* monoclinic ZnTiWO6 (Cm, No. 8), -1% uniaxial strain along [100]: LDA volume 11.3 Å^3/atom
* trigonal ordered Mg0.5Cd0.5 (P3m1, No. 156): PBE+D3 (remark: doubtful: the k-mesh, or the interpolation on it, may be too coarse) average DOS within approximately ±0.2 eV of the Fermi level 0.397 states/eV per atom
* cubic Mo2Ni (Fm-3m, No. 225): PBE mass density 8.740 g/cc, average distance from each atom to its closest neighbor 2.491 Å, a-axis lattice constant 5.753 Å, average nearest-neighbor distance at the 8-coordinate Ni site 2.491 Å
* Mg2STe (P3m1), +2.4% biaxial strain in the (11-20) plane: SCAN calculated smallest direct gap 1.737 eV
* tetragonal SrZrRu2Si2 (P4mm, No. 99): MACE-MPA-0 (machine-learned potential) volume 20.4 Å^3/atom
* trigonal In2GaAlN4 (P3m1, No. 156), P3m1 order with 40% unlike pairs: PBEsol volume 13.1 Å^3/atom
* orthorhombic BiNbO4 (Cmmm, No. 65): MACE-MPA-0 (machine-learned potential) bulk modulus B_0 158 GPa
* VHf2S6, 2D sheet: PBE average distance from each atom to its closest neighbor 2.463 Å, height difference Δz between the highest and lowest atoms 2.970 Å, a-axis lattice constant 3.533 Å, lattice parameter b 18.31 Å, average nearest-neighbor distance at the 6-coordinate Hf site 2.536 Å
* orthorhombic PbSrZr2O6 (Amm2, No. 38): r2SCAN (remark: doubtful) CBM effective mass 0.90 m0
* PbMgSSe (R3m): GW (G0W0@PBE) calculated VBM–CBM gap 2.39 eV
* GeSi2O6 (C2): GLLB-SC CBM effective mass 0.58 m0
* cubic La3Pt3Sb4 (I-43d, No. 220): PBEsol heat of formation -1.09 eV per atom
* BaSrRu2O6 (Pmma), Pmma order with 67% unlike pairs: PBEsol mass density 7.099 g/cc, average distance from each atom to its closest neighbor 2.097 Å, a-axis lattice constant 7.876 Å, lattice parameter b 5.555 Å, cell parameter along the c axis 5.593 Å
* tetragonal ordered Sc0.5Al0.5N (P4/mmm, No. 123), -2% biaxial strain in the (110) plane: GW (G0W0@PBE) calculated smallest direct gap 1.605 eV
* rhombohedral Ta7Fe6 (R-3m, No. 166): r2SCAN calculated VBM–CBM gap 0.00 eV
* V (Im-3m): PBE a-axis lattice constant 2.998 Å, mass density 6.277 g/cc, average distance from each atom to its closest neighbor 2.597 Å; vs experiment: a = 3.02 Å (cubic), density 6100 kg/m³ (at STP)
* BiScN2 (C2/m): PBEsol heat of formation -0.60 eV per atom
* TlI, 2D sheet: rev-vdW-DF2 lowest q = 0 optical phonon frequency ν_opt (minus sign if imaginary) 19.25 cm^-1
* wurtzite CdSe, -1.5% uniaxial strain along [0001]: optB88-vdW (remark: without LO-TO splitting) highest phonon wavenumber at q = 0 (without LO–TO splitting) 185 cm^-1
* tetragonal Ni2NH (P-4m2, No. 115), at 4 GPa: PBEsol mean magnitude of the group velocity on the Fermi surface 1.808 10⁵ m/s
* orthorhombic ordered Ge0.375Si0.625 (Cmm2, No. 35), -1.6% uniaxial strain along [010]: MACE-MPA-0 (machine-learned potential) volume 21.2 Å^3/atom
* hexagonal-diamond Ge (P6_3/mmc, No. 194): r2SCAN volume 22.9 Å^3/atom; vs experiment: Ge (Fd-3m): volume 22.64 Å³/atom (298 K, diffraction)
* trigonal ordered In0.25Ga0.75N (P3m1, No. 156): PET-MAD-S 1.6 (machine-learned potential) heat of formation -0.48 eV per atom
* tetragonal HfZrTiSiO8 (I-4m2, No. 119), +1.6% biaxial strain in the (001) plane: PBE elastic strain energy 5.817 meV/atom, mean biaxial stress (tension positive) 5.095 GPa
* trigonal In2Ga2SSe3 (P3m1, No. 156), +2% biaxial strain in the (0001) plane, other dimensions held: PET-MAD-S 1.6+D3(BJ) (machine-learned potential) (remark: without LO-TO splitting) highest phonon wavenumber at q = 0 (without LO–TO splitting) 288 cm^-1
* cubic LaFeO3 (Pm-3m, No. 221): LDA (VWN) average DOS within approximately ±0.2 eV of the Fermi level 0.496 states/eV per atom, spin polarization ratio near the Fermi energy -64.65 %, largest atomic spin magnetic moment 2.301 μ_B; vs experiment: LaFeO3 (Pnma): ordered moment 3.77 μB (powder, for Fe, time-of-flight neutron diffraction)
* trigonal Mg6SeTe5 (P3m1, No. 156), +5.4% shear strain between [1-100] and [0001]: PBE average distance from each atom to its closest neighbor 2.750 Å, d_min(Mg–first shell) 2.588 Å, longest Mg–X distance (X = first-shell neighbor) 2.825 Å
* monoclinic SiO2 (C2/c, No. 15), -2.25% biaxial strain in the (001) plane: PBE+D3 (remark: doubtful) hole conductivity effective mass (directional harmonic mean) 5.069 m0
* orthorhombic Ba2LaTaO6 (Pmm2, No. 25): HSE06 calculated VBM–CBM gap 4.43 eV
* orthorhombic Li3SnC2 (Imm2, No. 44), at 8 GPa: PBE calculated VBM–CBM gap 0.00 eV
* rock-salt HfN: PBE+SOC average DOS within approximately ±0.2 eV of the Fermi level 0.299 states/eV per atom, mean magnitude of the group velocity on the Fermi surface 10.76 10⁵ m/s
* tetragonal Co2RuPd2Si5 (P4mm, No. 99): PET-OMat-S (machine-learned potential) heat of formation -0.35 eV per atom